Computed values

Calculations on In2PSb (R3m, no. 160) with PET-MAD-S 1.6 (machine-learned potential) yield an elastic stiffness constant C44 of 21.17 GPa. With PET-OMat-S (machine-learned potential), we obtain for Ni6Cd2HgPb3 (P-6m2, no. 187) an elastic stiffness constant C44 of 30.83 GPa, a maximum phonon frequency at Γ (simulation cell) of 221.3 cm^-1 and an E_mix (ref. Ni2CdPb and Ni2HgPb, both P-6m2) of 0.390 meV atom⁻¹. Calculations on KMg4AsO3 (P-6m2, no. 187) with SevenNet-0 (machine-learned potential) yield an elastic stiffness constant C44 of 12.37 GPa and a maximum phonon frequency at Γ (simulation cell) of 531.6 cm^-1. With r2SCAN+rVV10, we obtain for chalcopyrite CuInSe2 (I-42d) an elastic stiffness constant C44 of 32.85 GPa, a Poisson's ratio (Voigt–Reuss–Hill average) of 0.342, a polycrystalline longitudinal elastic wave velocity v_l of 4.064 km/s, a transverse sound velocity v_t of the polycrystalline aggregate of 1.991 km/s and a Debye temperature from elastic constants of 230.1 K. Experiment gives CuInSe2 (I-42d) a Poisson's ratio of 0.35 (polycrystal, 295 K, from pulse-echo speeds of sound), a longitudinal speed of sound of 4.143 km/s (polycrystal, 295 K, ultrasonic pulse-echo), a transverse speed of sound of 2.1 km/s (diamond-like, literature experiment) and a Debye temperature of 228 K (calorimetric, adiabatic microcalorimetry from 2 K). With PBE, we obtain for Cd2AsCl (P3m1, no. 156) (remark: doubtful) an elastic stiffness constant C44 of 5.20 GPa, a Poisson's ratio (Voigt–Reuss–Hill average) of 0.394, a polycrystalline longitudinal elastic wave velocity v_l of 2.652 km/s, a transverse sound velocity v_t of the polycrystalline aggregate of 1.107 km/s and a Debye temperature from elastic constants of 118.5 K. Calculations on SnSi2Ge3 (P3m1, no. 156) with SevenNet-l3i5 (machine-learned potential) yield an elastic stiffness constant C44 of 25.94 GPa, a Poisson's ratio (Voigt–Reuss–Hill average) of 0.313, a Vickers hardness (empirical model) of 4.297 GPa, a polycrystalline longitudinal elastic wave velocity v_l of 4.818 km/s, a transverse sound velocity v_t of the polycrystalline aggregate of 2.516 km/s and a Debye temperature from elastic constants of 289.8 K. Calculations on In2TeSe (R3m, no. 160) with PET-MAD-S 1.6+D3(BJ) (machine-learned potential) yield an elastic stiffness constant C44 of 9.35 GPa and a Poisson's ratio (Voigt–Reuss–Hill average) of 0.273. Calculations on LiAg3O2 (R-3m, no. 166) with r2SCAN yield an elastic stiffness constant C44 of 6.18 GPa. With PBEsol, we obtain for scheelite CaWO4 an elastic stiffness constant C44 of 29.32 GPa, a Poisson's ratio (Voigt–Reuss–Hill average) of 0.325, a polycrystalline longitudinal elastic wave velocity v_l of 4.475 km/s, a transverse sound velocity v_t of the polycrystalline aggregate of 2.279 km/s and a Debye temperature from elastic constants of 325.1 K. In the lab, it shows a C44 of 33.5 GPa (tetragonal, single crystal, 298 K), a Poisson's ratio of 0.299 (tetragonal, 293 K, Hill average of single-crystal elastic constants), a longitudinal speed of sound of 4.553 km/s (tetragonal, 295 K, Hill average of measured adiabatic single-crystal elastic constants), a transverse speed of sound of 2.472 km/s (tetragonal, 293 K, Hill average of single-crystal elastic constants) and a Debye temperature of 349.5 K (tetragonal, 293 K, from elastic constants, Hill average of measured adiabatic single-crystal elastic constants). With PET-OMat-S (machine-learned potential), we obtain for Hf3As2S3 (P-62m, no. 189) an elastic stiffness constant C44 of 14.77 GPa, a Poisson's ratio (Voigt–Reuss–Hill average) of 0.331, a polycrystalline longitudinal elastic wave velocity v_l of 4.302 km/s, a transverse sound velocity v_t of the polycrystalline aggregate of 2.162 km/s and a Debye temperature from elastic constants of 262.8 K. Calculations on BaFe2PAs (I4mm, no. 107) with SevenNet-l3i5 (machine-learned potential) yield an elastic stiffness constant C44 of 35.37 GPa, a Poisson's ratio (Voigt–Reuss–Hill average) of 0.289, a polycrystalline longitudinal elastic wave velocity v_l of 4.466 km/s, a transverse sound velocity v_t of the polycrystalline aggregate of 2.433 km/s and a Debye temperature from elastic constants of 302.3 K. Calculations on CuInSSe (R3m) with PBE (remark: doubtful) yield an elastic stiffness constant C44 of 13.38 GPa, a Poisson's ratio (Voigt–Reuss–Hill average) of 0.334, a polycrystalline longitudinal elastic wave velocity v_l of 3.889 km/s, a transverse sound velocity v_t of the polycrystalline aggregate of 1.942 km/s and a Debye temperature from elastic constants of 226.8 K. Calculations on VReB4 (P-6m2, no. 187) with MACE-MPA-0 (machine-learned potential) yield an elastic stiffness constant C44 of 154.1 GPa. Calculations on Mg3ZnGe2O8 (P-3m1, no. 164) with MACE-MPA-0+D3(BJ) (machine-learned potential) yield an elastic stiffness constant C44 of 49.75 GPa, a maximum phonon frequency at Γ (simulation cell) of 752.6 cm^-1, a Poisson's ratio (Voigt–Reuss–Hill average) of 0.324, a polycrystalline longitudinal elastic wave velocity v_l of 6.395 km/s, a transverse sound velocity v_t of the polycrystalline aggregate of 3.264 km/s and a Debye temperature from elastic constants of 487.5 K. With PET-OMat-S+D3(BJ) (machine-learned potential), we obtain for InAlTe2 (P-6m2, no. 187) an elastic stiffness constant C44 of 10.51 GPa, a maximum phonon frequency at Γ (simulation cell) of 422.4 cm^-1 and a Poisson's ratio (Voigt–Reuss–Hill average) of 0.264. With LDA, we obtain for BaScO2F (P4/mmm, no. 123) an elastic stiffness constant C44 of 65.14 GPa, a Poisson's ratio (Voigt–Reuss–Hill average) of 0.252, a polycrystalline longitudinal elastic wave velocity v_l of 6.712 km/s, a transverse sound velocity v_t of the polycrystalline aggregate of 3.863 km/s and a Debye temperature from elastic constants of 532.9 K. Calculations on Ga2Al2As3Sb (R3m, no. 160) with PET-MAD-S 1.6 (machine-learned potential) yield an elastic stiffness constant C44 of 33.18 GPa. With MEAM (force field), we obtain for CoCu (R-3m, no. 166) an elastic stiffness constant C44 of 56.83 GPa, a Poisson's ratio (Voigt–Reuss–Hill average) of 0.347, a polycrystalline longitudinal elastic wave velocity v_l of 5.718 km/s, a transverse sound velocity v_t of the polycrystalline aggregate of 2.766 km/s and a Debye temperature from elastic constants of 408.8 K. With SevenNet-l3i5 (machine-learned potential), we obtain for CdZnO2 (P3m1, no. 156) an elastic stiffness constant C44 of 21.30 GPa, a Poisson's ratio (Voigt–Reuss–Hill average) of 0.391, a polycrystalline longitudinal elastic wave velocity v_l of 4.926 km/s, a transverse sound velocity v_t of the polycrystalline aggregate of 2.082 km/s and a Debye temperature from elastic constants of 286.4 K. With PET-OMat-S (machine-learned potential), we obtain for GeSi3C3Sn (P3m1, no. 156) an elastic stiffness constant C44 of 75.78 GPa. Calculations on WMoAl10 (P312, no. 149) with EAM (force field) yield an elastic stiffness constant C44 of 14.50 GPa and a Poisson's ratio (Voigt–Reuss–Hill average) of 0.364. Calculations on Si3C2Ge (I-4m2, no. 119) with MACE-MPA-0 (machine-learned potential) (remark: doubtful: it relaxed to a cell whose proportions differ from the given one's by over 8%) yield an elastic stiffness constant C44 of 69.62 GPa. Calculations on InGaO3 (R-3, no. 148) with PBEsol yield an elastic stiffness constant C44 of 67.85 GPa, a Poisson's ratio (Voigt–Reuss–Hill average) of 0.326, a polycrystalline longitudinal elastic wave velocity v_l of 6.467 km/s, a transverse sound velocity v_t of the polycrystalline aggregate of 3.287 km/s and a Debye temperature from elastic constants of 490.2 K. With PBEsol, we obtain for In2GaSb3 (P3m1) an elastic stiffness constant C44 of 20.40 GPa, a Poisson's ratio (Voigt–Reuss–Hill average) of 0.284, a Vickers hardness (empirical model) of 3.425 GPa, a polycrystalline longitudinal elastic wave velocity v_l of 3.651 km/s, a transverse sound velocity v_t of the polycrystalline aggregate of 2.005 km/s and a Debye temperature from elastic constants of 208.3 K.